B2AsSb (P-4m2, No. 115), at 12 GPa; PBEsol; V/N: 14 Å³ per atom
AlAs; r2SCAN; V/N: 23 Å³ per atom; vs experiment: volume = 22.67 Å³/atom (diffraction)
TaNbRu2 (P4/mmm, No. 123); r2SCAN; V/N: 16 Å³ per atom
AgTaW2 (Cmm2, No. 35); PET-OMat-S (machine-learned potential); V/N: 17 Å³ per atom